When an ultrathin sheet of MoS₂ is calculated with PW91 (remark: without LO-TO splitting), the top zone-centre optical mode is 456 1/cm. We ran PET-OMAD-S (machine-learned potential) on NiCuAl2 (P4/mmm) (+1.5% biaxial strain in the (001) plane) (remark: without LO-TO splitting) and found that its top zone-centre optical mode is 364 1/cm. When Li2O (antifluorite, Fm-3m) is measured, the highest zone-centre phonon is 520 cm⁻¹ (powder, Raman spectroscopy). When Li₂O (Pn3̄m) is calculated with RPBE (remark: without LO-TO splitting), the top zone-centre optical mode is 716 1/cm. When Zn₂MgTe₃ (Imm2) (biaxial ε∥ = +2%, (001) plane) is calculated with GGA-PBEsol (remark: without LO-TO splitting), the top zone-centre optical mode is 250 1/cm. We ran GGA-PBE on C2Si (P3m1) (-3.6% biaxial strain in the (0001) plane) (remark: without LO-TO splitting) and found that its top zone-centre optical mode is 1127 1/cm. We ran MACE-MPA-0 (machine-learned potential) on ordered HgS₀.₂₅Se₀.₇₅ (Cm) (remark: without LO-TO splitting) and found that its top zone-centre optical mode is 215 1/cm. When SnPbCTe (R3m) is calculated with DFT-LDA (remark: without LO-TO splitting), the top zone-centre optical mode is 556 1/cm. Measurements on unstrained AlP (zincblende, F-43m) find a zone-centre TO phonon of 439.4 cm⁻¹ (single crystal). When cubic AlP (biaxial ε∥ = +1.6%, (001) plane) is calculated with r2SCAN meta-GGA (remark: without LO-TO splitting), the top zone-centre optical mode is 433 1/cm.